Computed values

| formula | space group | system | theory | remark | result | lab value |
|---|---|---|---|---|---|---|
| arsenopyrite-type FeSbS(010) surface | - | t_film = 5.8 Å | DFT (PBEsol) | doubtful | electron affinity χ 4.72 eV | - |
| NiAs-type nickel(II) telluride(11-20) surface | P63/mmc | t_film = 6.0 Å | DFT (PBEsol) | - | D(E) averaged from about 0.4 eV below to about 0.4 eV above EF 0.756 states/eV per atom | - |
| trigonal barium hafnium sulfide(11-20) surface | P3m1 | t_film = 6.7 Å | DFT (PBE) | - | E_vac − E_VBM 5.41 eV | - |
| trigonal GaIn5N6(10-10) surface | P31m | t_film = 15.6 Å | r2SCAN+D3(BJ) | - | electron affinity χ 4.80 eV | - |
| monoclinic CoLiF4 | P21/c | - | DFT (PBE) | not the ground state | cell parameter a 5.505 Å; length of lattice vector b 4.776 Å; cell length c 5.617 Å; calculated density 3.503 g cm⁻³; mean NN distance 1.924 Å; β angle of the conventional unit cell 114.4 degrees | a = 5.447, c = 5.54 Å (Guinier X-ray powder diffraction, on the paper's own axes) |
| orthorhombic Nb3TaAsP3 | Pmm2 | - | DFT (PBE) | - | K0 185 GPa | - |
| monoclinic Zr3HfC3N | C2/m | - | PET-MAD-S 1.6 (machine-learned potential) | - | cell volume per atom 12.7 Å3/atom | - |
| rhombohedral Ti2NiCoO6 | R3 | - | DFT (PBEsol) | not the ground state; doubtful: the gap is so narrow that the bands may be crossed or inverted | calculated bandgap energy 0.14 eV | - |
| monoclinic MoWTe4 | Pm | - | PBE+D3(BJ) | - | formation energy -0.17 eV/atom | - |
| SrCa3O4 | C2/m | - | DFT (PBEsol) | - | cell parameter a 11.40 Å; length of lattice vector b 3.433 Å; cell length c 5.966 Å; calculated density 3.927 g cm⁻³; mean NN distance 2.382 Å; β angle of the conventional unit cell 100.1 degrees | - |
| monoclinic Al6Cu2Mo2Ta | Cm | - | DFT (PBE) | - | cell parameter a 9.411 Å; length of lattice vector b 3.706 Å; cell length c 9.730 Å | - |
| SrI2 | Pnma | (001) surface, 8.5 Å film | DFT (PBE) | - | electron affinity χ 4.04 eV | - |
| Sn2SiGeS8 | C2 | - | DFT (PBE) | - | calculated density 3.058 g cm⁻³; mean NN distance 2.233 Å; cell parameter a 8.724 Å; length of lattice vector b 8.608 Å; cell length c 8.600 Å; β angle of the conventional unit cell 90.17 degrees | - |
| orthorhombic VGeO4(010) surface | Cmmm | t_film = 12.9 Å | MACE-MPA-0 (machine-learned potential) | - | surface formation energy 0.51 J m-2 | - |
| PdNi | R-3m | - | DFT (PBE) | - | D(E) averaged from about 0.4 eV below to about 0.4 eV above EF 1.459 states/eV per atom; spin polarisation in the vicinity of the Fermi level -56.93 %; largest single-site spin moment (m_max) 0.843 Bohr magnetons | - |
| monoclinic GeSi2N4(010) surface | P21/m | t_film = 7.4 Å | DFT (PBE) | doubtful: it includes the strain energy of another functional's geometry | surface formation energy 2.46 J m-2 | - |
| orthorhombic WHf3Si8 | Amm2 | substitutional Zr impurity at the Hf site (site 2 of 2), 1-in-12 replacement | r2SCAN meta-GGA | doubtful: the cells may differ in a second way, such as a distortion that only some of them made, so their differences needn't come from the stated change | cell parameter a 7.187 Å; length of lattice vector b 3.643 Å; cell length c 14.35 Å; average distance from the dopant site to its 10 nearest neighbors 2.766 Å; volume change per atom 0.074 % | - |
| Ta2VC3 | I4/mmm | (110) surface, 6.6 Å film | PET-MAD-S 1.6 (machine-learned potential) | - | surface formation energy 1.61 J m-2 | - |
| VTiCN | R3m | Sn substituting for Ti, 25% Sn | LAK | - | D(E) averaged from about 0.4 eV below to about 0.4 eV above EF 0.460 states/eV per atom | - |
| cubic AgLi3 | Fm-3m | neutral Li vacancy (next to 8 Li), 32-atom supercell | vdW-DF-cx | - | D(E) averaged from about 0.4 eV below to about 0.4 eV above EF 0.365 states/eV per atom | - |
| tetragonal zirconium dioxide(100) surface | - | t_film = 3.6 Å | DFT (PBEsol) | - | E_vac − E_VBM 6.29 eV | - |
| CoMnF4 | - | slab cut parallel to the (100) plane, ~10 Å thick ({110} of the parent tetragonal lattice) | r2SCAN meta-GGA | not the ground state | electron affinity χ 4.95 eV | - |
| hexagonal Cr2WP3(11-20) surface | P-6m2 | t_film = 9.3 Å | DFT (PBEsol) | doubtful | D(E) averaged from about 0.2 eV below to about 0.2 eV above EF 1.077 states/eV per atom | - |
| AlSb | - | (100) film, about 14 Å thick, with Bi for the outermost Sb | r2SCAN+rVV10 | - | D(E) averaged from about 0.2 eV below to about 0.2 eV above EF 0.404 states/eV per atom | - |
| C49 titanium disilicide | - | neutral Si vacancy (8-fold site), supercell of 30 atoms, under silicon-rich conditions | revTPSS | doubtful: it includes the strain energy of another functional's geometry | defect formation enthalpy ΔHf 1.77 eV | - |
| tetragonal AgCr2Te4 | I41/amd | substitutional Bi impurity at the Ag site, 1-in-4 replacement | DFT (PBEsol) | - | substitution energy 0.74 eV | - |
| rhombohedral Zn4MnSe5(11-20) surface | R3m | t_film = 4.1 Å | DFT (PBE) | - | largest single-site spin moment (m_max) 4.165 Bohr magnetons | - |
| ω-Zr | P6/mmm | Ti substituting for Zr (11-fold site), 2.78% Ti | DFT-LDA | - | cell parameter a 4.915 Å; cell length c 3.071 Å; average distance from the dopant site to its 11 nearest neighbors 3.055 Å; volume change per atom -0.681 % | - |
| orthorhombic In3P2As | Imm2 | - | DFT (PBEsol) | - | GH 30.34 GPa; polycrystalline Young's modulus (Hill) 78.42 GPa; ν (Hill average) 0.292; empirically estimated Vickers hardness 4.581 GPa; polycrystalline longitudinal sound velocity 4.517 km s⁻¹ | - |
| trigonal LaLi3CSe(11-20) surface | P3m1 | t_film = 8.1 Å | HSE06@PBE | - | calculated bandgap energy 1.76 eV | - |
| KBBF (KBe2BO3F2) | R32 | - | DFT (PBEsol) | - | calculated widest DOS gap near the Fermi level EF 5.954 eV; calculated highest occupied to lowest unoccupied eigenvalue gap 5.954 eV | optical gap 9.7 eV (7 K, lowest) |
| orthorhombic WTiSi4 | F222 | - | DFT (PBE) | - | D(E) averaged from about 0.2 eV below to about 0.2 eV above EF 0.330 states/eV per atom | - |